Calculated properties

We ran LAK on ZrSi [Cmmm] and found that its N(E) within ~0.2 eV of E_F is 0.386 states/eV per atom and its average v_F is 5.636 10⁵ m/s.

We ran PET-MAD-S 1.6 (machine-learned potential) on GeSi7 [Pm] (+2.4% uniaxial strain along [001]) and found that its V/N is 21 A^3/atom.

When Hf2ZrMoO8 [Amm2] is calculated with TPSS, the electron effective mass m* is 1.15 m_0.

When CoNiSi4 [C2/m] (+3% uniaxial strain along [001], other dimensions held) is calculated with revPBE, the theoretical energy band gap is 0.0 eV.

When Sr2TiZrO6 [P4mm] is calculated with LDA, the E_f is -3.6 eV per atom.

We ran r2SCAN+D3(BJ) on simple cubic Si (-1% biaxial strain in the (111) plane) and found that its V/N is 16 A^3/atom. In the lab, unstrained Si (Fd-3m) shows a volume of 20.02 Å³/atom (298 K, diffraction).

When AlCl3 [C2/m] (+1.2% biaxial strain in the (001) plane) is calculated with HSE06@PBE, the theoretical energy band gap is 6.6 eV.

We ran LDA on MgZnO2 [P3m1] (remark: doubtful) and found that its hole eff. mass (directional harmonic avg.) is 0.752 m_0.

When TaCo6Ge6 [P6/mmm] is calculated with r²SCAN, the V/N is 13 A^3/atom.

When CdZn3O4 [Amm2] (+1% biaxial strain in the (001) plane) is calculated with PBE, the strain energy per atom is 0.551 meV/atom and the average in-plane normal stress (+ tensile, − compressive) is 0.784 GPa.

When ZrTiSi4 [F222] (+2% uniaxial strain along [001]) is calculated with PBEsol, the a is 4.900 angstrom, the unit-cell parameter b is 8.409 angstrom, the lattice parameter c is 8.900 angstrom, the mass density is 4.554 g/cm³, the average nearest-neighbour interatomic distance is 2.620 angstrom and the shortest bond length from Ti to its first coordination sphere is 2.649 angstrom.

We ran PBEsol on AlTiNbO6 [P42nm] (+3% uniaxial strain along [110]) and found that its V/N is 11 A^3/atom.